compound	space group	case	functional	remark	result	measured
Ta12SnRh3	Fm-3	-	PBEsol	-	formation energy -0.23 eV/atom	-
Pt5Al	Cmmm	-	PET-OMat-S (machine-learned potential)	-	bulk modulus 225 GPa	-
In2Cu3SnSb3	Cm	-3% uniaxial strain along [010]	PBEsol	doubtful	density of states within about 0.2 eV of the Fermi level 0.447 states/eV per atom; energy relative to the unstrained cell 1.090 meV/atom	-
ordered PtGe0.5Sn0.5	Fdd2	-	SOGGA	-	volume 18.1 Å³/atom	-
CaB6 (calcium hexaboride)	Pm-3m	-	r2SCAN	-	shear modulus (Hill average) 92.86 GPa; Young's modulus (Hill average) 232.2 GPa; elastic constant C11 450.8 GPa; elastic constant C12 7.22 GPa; elastic constant C44 47.09 GPa; Poisson's ratio (Hill average) 0.250	Young's modulus 451.11 GPa (293 K)
Mg3Cd2HgTe6	Cm	-	r2SCAN	-	calculated band gap 1.40 eV	-
ordered SrSn0.75Si0.25	Pmm2	uniaxially strained by +3% along [001], zero transverse strain	MACE-MPA-0 (machine-learned potential)	-	energy relative to the unstrained cell 6.163 meV/atom; uniaxial stress, positive in tension 1.898 GPa	-
FeNi2Au	R-3m	+1.5% (0001) biaxial strain, out-of-plane dimension fixed	r2SCAN	-	density of states within about 0.2 eV of the Fermi level 0.834 states/eV per atom; mean Fermi velocity 3.774 10⁵ m/s; spin polarisation near the Fermi level -66.88 %; largest spin moment on one atom 3.145 μB	-
weberite-type La3NbO7	Pnma	biaxially strained by +1.2% in the (100) plane	optPBE-vdW	-	calculated band gap 3.13 eV	unstrained La3NbO7 (phase not stated): band gap 3.9 eV (powder)
Ca2Ir4InGe3	P-4m2	-2.4% uniaxial strain along [001]	HSE06	-	volume 18.5 Å³/atom	-
WMoCo8Al2	P3m1	-	r2SCAN	-	net magnetic moment 1.14 μB/atom	-
Au9CuAg2	Cmmm	-	r2SCAN	-	lattice constant c 8.245 Å; density 16.68 g/cm³; mean distance to the nearest neighbour 2.835 Å; shortest distance from Cu to its first shell of neighbours 2.803 Å	-
Sc2MnNi3	Cmmm	-	PBEsol	-	density of states within about 0.2 eV of the Fermi level 0.706 states/eV per atom; spin polarisation near the Fermi level -23.22 %; largest spin moment on one atom 3.326 μB	-
InGaSSe	-	2D slab, strained +1.5% along both in-plane axes	LDA	-	electron affinity 4.08 eV	-
Ba3SrNi2Sb2O12	P-4m2	-	r²SCAN+rVV10	doubtful: a missing or small moment may come from starting with too little spin, or none	density of states within about 0.4 eV of the Fermi level 0.177 states/eV per atom	-
Fe5Si	P-3m1	+1% biaxial strain in the (0001) plane	PBEsol	-	lattice constant a 3.965 Å; lattice constant c 4.782 Å; density 7.839 g/cm³; mean distance to the nearest neighbour 2.390 Å; shortest distance from Fe to its first shell of neighbours 2.389 Å; longest distance from Fe to its first shell of neighbours 2.426 Å	-
TaWMo2Co12	P-6m2	biaxially strained by -2% in the (0001) plane	r2SCAN	-	lattice constant a 4.973 Å; lattice constant c 8.324 Å; density 11.77 g/cm³; mean distance to the nearest neighbour 2.434 Å; shortest distance from W to its first shell of neighbours 2.487 Å; longest distance from W to its first shell of neighbours 2.530 Å	-
MnAu3Cd	P2_1/m	-	r2SCAN	-	density 14.33 g/cm³; mean distance to the nearest neighbour 2.815 Å; lattice constant a 4.953 Å; lattice constant b 4.837 Å; lattice constant c 7.743 Å; β of the conventional cell 108.6 °	-
NaIO3 (sodium iodate)	Pm-3m	-	PBEsol	-	volume 13.9 Å³/atom	NaIO3 (Pna21): volume 14.94 Å³/atom (diffraction)
NbS	P-6m2	+1.5% uniaxial strain along [1-100], other dimensions held	HISS	-	density of states within about 0.2 eV of the Fermi level 0.513 states/eV per atom; mean Fermi velocity 7.083 10⁵ m/s; energy relative to the unstrained cell 3.413 meV/atom; uniaxial stress, positive in tension 4.758 GPa	-
Ba2CuInO3S	P4/nmm	+4.5% shear, axes [110] and [001]	PET-OMAD-S (machine-learned potential)	doubtful: the cells may differ in a second way, such as a distortion that only some of them made, so their differences needn't come from the stated change	energy relative to the unstrained cell 4.706 meV/atom	-
Sr2BO3Br	P321	-	LAK	-	formation energy -2.87 eV/atom	-
inverse Heusler Ti2FeGa	F-43m	-	mBEEF	-	formation energy -0.16 eV/atom	-
Mn2FeAs	F-43m	-0.5% uniaxial strain parallel to [111]	r2SCAN	doubtful	net magnetic moment 0.75 μB/atom	-
Ca2Lu2O5	P4/mmm	-	mBJ	-	mean electron effective mass 1.61 m_e	-
Zr2CuGa3	R-3m	-	PBEsol	-	volume 16.1 Å³/atom	-
PtCu	C2	biaxially strained by -3.6% in the (100) plane	r2SCAN	-	energy relative to the unstrained cell 47.50 meV/atom; mean in-plane stress, positive in tension -16.58 GPa	-
Cd2SnSiAs4	Aem2	-	vdW-DF3-opt2	doubtful: it includes the strain energy of another functional's geometry	formation energy -0.09 eV/atom	-
PbZrN2	R-3m	-	r2SCAN	doubtful: two programs disagree under PBEsol	lowest optical phonon at the zone centre (negative if imaginary) -115.4 cm⁻¹	-
MgYIr4	F-43m	-	PBEsol	-	lattice constant a 7.401 Å; density 14.46 g/cm³; mean distance to the nearest neighbour 2.763 Å	-
SrCuF6	R-3m	-	WC	doubtful: the run may have ended in a false, metastable or unconverged electronic or spin state	net magnetic moment 0.00 μB/atom	-
W4Te3Se5	Cm	-	PBE0@PBE	-	calculated smallest direct gap 2.118 eV	-